Computed values

- CaPd2Sn (space group P63/mmc), (10-10) surface, 3.9 Å film: HSE (remark: doubtful) density of states within about 0.2 eV of the Fermi level 0.433 states/eV per atom
- CrHfSi (space group Pnma), vanadium-on-hafnium substitution, 1/8 substitution: GGA-PBEsol density of states within about 0.4 eV of the Fermi level 0.739 states/eV per atom
- ZrNiGeAs (100) (space group P4/nmm), film 3.7 angstroms in thickness: HSE (remark: doubtful: it includes the strain energy of another functional's geometry) surface energy 1.4 J/m²
- tetragonal scheelite bismuth orthovanadate, yttrium-on-vanadium substitution, 25% Y doping: HSE (remark: doubtful: two programs disagree under PBEsol) computed widest gap near the Fermi level 2.384 eV
- Zr2HfSc (space group P4/mmm), neutral zirconium antisite on the hafnium site, calculated in a cell of 32 atoms: HSE density of states within about 0.4 eV of the Fermi level 1.074 states/eV per atom
- Co4VHf (space group F-43m), neutral missing cobalt atom, calculated in a cell of 24 atoms: GGA-PBEsol mean outward shift of the defect site's first shell of neighbours 0.007 Å, largest shift of a host atom 0.185 Å
- GaAg5Ba6 (space group C2/m), neutral missing silver atom (site 1 of 3), 24-site supercell, all Δμ = 0 relative to the elemental phases: r²SCAN formation energy 0.4 eV
- SnP2O6F2 (space group P-3): DFT-LDA volume 12 Å³ per atom
- SrSnO3 (space group R-3c): MS-B86bl volume 14 Å³ per atom; vs measured: SrSnO3 (Pnma): volume 13.13 Å³/atom (diffraction)
- AlFr2Sb2 (space group C2/c), neutral aluminum antisite on the antimony site, 30-site supercell, all Δμ = 0 relative to the elemental phases: r²SCAN+D3(BJ)-ATM (remark: doubtful: it includes the strain energy of another functional's geometry) formation energy 0.8 eV
- IrLiRb2H6 (11-20) (space group P-3m1), film 8.9 angstroms in thickness: DFT-LDA (remark: doubtful: it includes the strain energy of another functional's geometry) surface energy 0.4 J/m²
- Bi2RuZr6 (space group P31m), niobium-on-zirconium substitution (14-fold site), 1/18 substitution: HSE substitution energy 0.5 eV
- Cu2SiO3 (space group Cmc21): HSE computed smallest direct gap 3.056 eV
- CdZn5Se4TeS (space group P3): HSE (remark: doubtful: it includes the strain energy of another functional's geometry) energy of mixing from CdZn5Se4Te2 and CdZn5Se4S2 in the P31m structure -1.560 meV/atom
- AlY6Te2 (space group P-62m): HSE (remark: doubtful: it includes the strain energy of another functional's geometry) formation energy -0.8 eV per atom
- InSc2S (11-20) (space group R3m), film 3.5 angstroms in thickness: r²SCAN mean distance to the nearest neighbour 2.597 Å, distance between the film's outermost nuclei 2.270 Å, shortest distance between two atoms 2.505 Å